## orthorhombic K$_{3}$BiSe$_{4}$ in #65
LDA results
remark: doubtful
electronic density of states near the Fermi level (within about 0.2 eV): 0.433 states/eV per atom

## orthorhombic NaAuS$_{2}$ in #47
PET-OMat-S (machine-learned potential) results
softest optical mode frequency at q = 0 (negative if unstable): 44.88 cm⁻¹

## monoclinic Ga$_{4}$SnO$_{8}$ in #12
r2SCAN results
static dielectric constant κ: 9.7

## monoclinic TiCrN$_{2}$ in #12
HSE06 results
remark: doubtful
largest on-site spin moment: 2.655 Bohr magnetons

## cubic perovskite SrFeO$_{3}$, ε_[001] = +1.5%, uniaxial
WC results
electronic density of states near the Fermi level (within about 0.2 eV): 0.228 states/eV per atom
electron spin polarization in an energy window around E$_{F}$: -28.40 %
largest on-site spin moment: 2.782 Bohr magnetons
experiment: unstrained SrFeO3 (cubic perovskite, Pm-3m): ordered moment 2.96 μB (single crystal, for Fe, 2 K, single-crystal neutron diffraction)

## trigonal Ti$_{2}$SnS$_{5}$Se in #156
r²SCAN+D3(BJ) results
remark: without LO-TO splitting
top zone-centre optical mode: 385 cm⁻¹

## tetragonal CdGa$_{2}$S$_{4}$ in #111
PBEsol results
volume per atom: 22.2 Å³/atom
experiment: CdGa2S4 (I-4): volume 22.37 Å³/atom (diffraction)

## rhombohedral TiNBr in #166, same cell size and shape as ZrNBr
rVV10 results
softest optical mode frequency at q = 0 (negative if unstable): 75.05 cm⁻¹